Formula & Symmetry & System & Theory & Remark & Result & measured \\
\hline
C4 Nb2 Ta1 V1 & Pmmm & - & GGA-PBEsol & - & frequency of the lowest Γ-point optical mode (negative values denote imaginary frequencies) 111.6 cm-1 & - \\
Ge2 La1 Ni2 Ta1 & P-3m1 & - & LDA & - & volume per atom 16.9 A^3/atom & - \\
O4 Ru1 Ta1 & Cmmm & - & GGA-PBEsol & - & mean density of states in a window of roughly ±0.2 eV centred on EF 0.666 states/eV per atom; spin polarization near the Fermi level -14.43 %; highest spin magnetic moment among all atomic sites 0.140 μB & - \\
RuSe2 & Pa-3 & - & PET-OMAD-S (machine-learned potential) & - & longitudinal wave velocity of the polycrystalline aggregate 5.787 km/s; polycrystalline shear wave velocity 3.483 km/s; ΘD (elastic) 443.9 K & - \\
magnesium tantalate & Imm2 & - & r²SCAN & - & frequency of the lowest Γ-point optical mode (negative values denote imaginary frequencies) 77.35 cm-1; average high-frequency dielectric constant 4.772; static refractive index n(0) averaged over directions 2.184 & MgTa2O6 (P42/mnm): refractive index = 2.07 (in the basal plane, direct focusing in a polarizing microscope) \\
anti-CdI2-type dititanium oxide & P-3m1 & +1% uniaxial strain along [1-100] & HSE & - & frequency of the lowest Γ-point optical mode (negative values denote imaginary frequencies) 178.6 cm-1 & - \\
Cu2 Ga1 O4 Sc1 & P-3m1 & at 4 GPa & GGA-PBEsol & - & calculated energy gap 1.17 eV & - \\
Mg2 Pd3 Zn1 & P4/mmm & - & SevenNet-0 (machine-learned potential) & doubtful: it relaxed to a cell whose proportions differ from the given one's by over 8%; without LO-TO splitting & highest phonon wavenumber at q = 0 (without LO–TO splitting) 273 cm-1 & - \\
As1 F1 S3 Se2 & P1 & - & BEEF-vdW & doubtful: it relaxed to a cell whose proportions differ from the given one's by over 8% & volume per atom 29.3 A^3/atom & - \\
In1 Rh2 Y2 & Immm & - & GGA-PBEsol & - & volume per atom 20.7 A^3/atom & - \\
Bi1 Cs1 F6 Rb2 & R3 & - & r²SCAN & - & volume per atom 22.9 A^3/atom & - \\
Al3 Ga1 N2 Sb2 & P-4m2 & - & HSE & - & mean density of states in a window of roughly ±0.2 eV centred on EF 0.183 states/eV per atom & - \\
CsO4Br & F-43m & - & PBEsol+D3(BJ) & - & conduction-band effective mass 0.66 m₀ & - \\
Al1 As2 Ga2 P1 & I-4m2 & -0.8% biaxial strain in the (001) plane & LDA & - & volume per atom 21.4 A^3/atom & - \\
Ge8 Si3 Sn1 & Pmm2 & - & HSE & - & volume per atom 23.0 A^3/atom & - \\
Se5 Sn1 Te1 W2 & Cm & - & optB88-vdW & - & volume per atom 25.3 A^3/atom & - \\